Simulation summary

crystal  symmetry  system  method  remark  result  measured
chalcopyrite copper indium telluride  -  bismuth dopant on a tellurium site, 1 out of 16  PBEsol  doubtful  net spin moment of the cell 0.340 μB; largest spin moment on one atom 0.040 μB  -
BaCaCdAs2  Cmc21  -  PET-OMat-S (machine-learned potential)  -  bulk modulus 40 GPa  -
CdSiP2  I-42d  Ge substituting for Cd, 1 in 10  HSE06  -  lattice constant a 5.722 Å; lattice constant c 10.40 Å; mean distance from the doped site to its 4 nearest neighbours 2.598 Å; change in volume per atom 0.207 %  -
SrPb$_{2}$O$_{2}$Cl$_{2}$  C2/m  nanosheet, 1 monolayer  rVV10  -  electron affinity 3.33 eV  -
Ti$_{3}$AgAl$_{4}$  P2/m  -  PET-MAD-S 1.6 (machine-learned potential)  -  shear modulus (Hill average) 52.32 GPa; Young's modulus (Hill average) 135.1 GPa; Poisson's ratio (Hill average) 0.291  -
BaPdCuSb$_{2}$(100) surface  P4/nmm  t$_{film}$ = 7.0 Å  r²SCAN+SOC  -  density of states within about 0.2 eV of the Fermi level 0.706 states/eV per atom  -
Pd$_{2}$Si (palladium silicide)  P31m  tungsten dopant on a silicon site (site 2 of 2), 1 out of 9  optB88-vdW  -  density of states within about 0.4 eV of the Fermi level 0.250 states/eV per atom  -
La4AgZn3  P4/mmm  Zr substituting for La (next to 4 Ag, 6 La and 4 Zn), 1 in 16  PET-OMat-S (machine-learned potential)  -  substitution energy 0.74 eV  -
AgIn$_{5}$Se$_{8}$  P$\bar{4}$2m  -  rVV10  -  computed band gap 0.16 eV  band gap 1.1 eV (polycrystal, UV-vis absorption edge)
Mg$_{3}$V$_{2}$O$_{8}$ (magnesium orthovanadate)  Cmce  lead dopant on a magnesium site (site 2 of 2), 1 out of 6  PBEsol  -  lattice constant a 6.251 Å; lattice constant b 11.77 Å; lattice constant c 8.370 Å; mean distance from the doped site to its 6 nearest neighbours 2.412 Å; change in volume per atom 7.431 %  -
HfZrAuAg(110) surface  P4mm  t$_{film}$ = 12.2 Å  HSEsol  -  work function 4.40 eV  -
In4GaTe3Se2  R-3m  (11-20) surface, 6.3 Å film  HSE06  -  density of states within about 0.2 eV of the Fermi level 0.190 states/eV per atom  -
MgGa$_{2}$SnN$_{4}$  Pm  neutral magnesium on the tin site, supercell size: 32 atoms  r2SCAN  -  mean outward shift of the defect site's first shell of neighbours -0.001 Å; largest shift of a host atom 0.084 Å  -
TeAsCl  P3m1  nanosheet, 1 monolayer  r²SCAN+D3(BJ)  -  formation energy -0.29 eV per atom  -
ScPt$_{2}$Zn$_{3}$  P6/mmm  hafnium dopant on a scandium site, 1 out of 6  HSE06  doubtful: it includes the strain energy of another functional's geometry  substitution energy 0.45 eV  -
Fe$_{4}$Co$_{2}$SnSi  P$\bar{4}$m2  germanium dopant on a tin site, 12.5% Ge doping  r2SCAN  -  lattice constant a 4.052 Å; lattice constant c 5.846 Å; mean distance from the doped site to its 14 nearest neighbours 2.653 Å; change in volume per atom -0.758 %  -